First-principles data

Ni2B (P63/mmc) by DFT (r2SCAN) -> volume per atom 9.1 A^3/atom; vs measured: Ni2B (I4/mcm): volume = 8.82 Å³/atom (diffraction)
hafnium indium carbide (Hf2InC) (#166) by PET-MAD-S 1.6 (machine-learned potential) -> ΔE_f -0.83 eV per atom
CaMnSbH (P4/nmm) by DFT-LDA (remark: not the ground state) -> electronic density of states near the Fermi level (within about 0.4 eV) 0.467 states/eV per atom, spin polarization around the Fermi energy -17.29 %, maximum local spin moment 2.032 μB
Ir2SiGeP2 (#6), superlattice period 1 + 1 by PET-OMAD-S (machine-learned potential) -> Debye temperature from elastic constants 438.6 K
Ca2PdIrIn (Pmmm), 1 + 1 superlattice by SOGGA11 -> electronic density of states near the Fermi level (within about 0.4 eV) 0.442 states/eV per atom
MgCdScN (#10), superlattice period 3 + 3 by DFT (r2SCAN) -> density 4.512 g/cm3, average distance from each atom to its closest neighbor 2.424 angstrom, lattice parameter along the a axis 5.734 angstrom, cell length b 9.991 angstrom, lattice parameter c 7.798 angstrom, conventional-cell β 104.7 degrees
Cs2SnGeI6 (Fm-3m), 1 + 1 superlattice by LAK (remark: doubtful: the gap is so narrow that the bands may be inverted) -> orientationally averaged effective hole mass (harmonic average) 0.024 mₑ
HfNbSi2C4 (#6), superlattice period 2 + 2 by PET-MAD-S 1.6 (machine-learned potential) -> volume per atom 12.3 A^3/atom
Li2Cd2Ag (#83), superlattice period 1 + 1 by DFT-LDA -> electronic density of states near the Fermi level (within about 0.4 eV) 0.317 states/eV per atom
MnRh5 (Cmmm) by DFT (PBEsol) -> electronic density of states near the Fermi level (within about 0.4 eV) 1.177 states/eV per atom, spin polarization around the Fermi energy 24.67 %, maximum local spin moment 2.604 μB
Cu2C2N2SeS (#6), superlattice period 3 + 3 by DFT (r2SCAN) (remark: doubtful) -> average electron effective mass 2.53 mₑ
HfTiGe4 (Amm2) by DFT (r2SCAN) -> ΔE_f -0.44 eV per atom
Ca6Sn2O (#164) by hybrid DFT (HSE06) -> calculated band-gap energy 0.40 eV
Fe3Ni3C2 (#150), superlattice period 1 + 1 by r2SCAN-L -> electronic density of states near the Fermi level (within about 0.4 eV) 0.814 states/eV per atom, spin polarization around the Fermi energy -32.15 %, maximum local spin moment 2.002 μB
PdNi3 (#194) by PET-OMat-S (machine-learned potential) -> arithmetic mean of the Voigt and Reuss shear moduli 60.01 GPa, VRH-averaged elastic modulus E 162.6 GPa, elastic stiffness coefficient c11 282.1 GPa, elastic stiffness coefficient c12 150.8 GPa, elastic stiffness coefficient c13 126.0 GPa, elastic stiffness coefficient c33 311.5 GPa
Ge2SeTe, sheet by HSEsol -> calculated smallest direct gap 1.627 eV